Simulation summary

Crystal & Space group & System & Theory & Remark & Result & expt. \\
\hline
cubic AlSb & - & -3.6% biaxial strain parallel to (001) & r2SCAN & - & volume 28.4 Å³ per atom & unstrained AlSb (F-43m): volume = 28.86 Å³/atom (diffraction) \\
rock-salt TiN & - & - & PET-OMAD-S (machine-learned potential) & - & volume 9.3 Å³ per atom & volume = 9.51 Å³/atom (diffraction) \\
NaLiCdO₂ & P3m1 & - & RPA@r²SCAN & - & formation energy per atom -1.55 eV atom⁻¹ & - \\
Pt₈Pd & I4/mmm & - & PBEsol & - & computed bandgap 0.00 eV & - \\
Mn2CoIn & F-43m & -1.5% biaxial strain in the (111) plane & r2SCAN & not the ground state & computed bandgap 0.00 eV & - \\
LaRu₂GeP & I4mm & - & PET-OMat-S (machine-learned potential) & without LO-TO splitting & top zone-centre optical mode 348 cm-1 & - \\
Au₃Cu & Pm-3m & +1.2% shear deformation between [110] and [001] & HSE06 & doubtful: the k-mesh, or the interpolation on it, may be too coarse & electronic density of states near the Fermi level (within about 0.2 eV) 0.280 states/eV per atom; average band velocity magnitude at E_F 9.782 10⁵ m/s & - \\
Mg₄ZnSn & P4/mmm & - & LDA & - & electronic density of states near the Fermi level (within about 0.2 eV) 0.320 states/eV per atom & - \\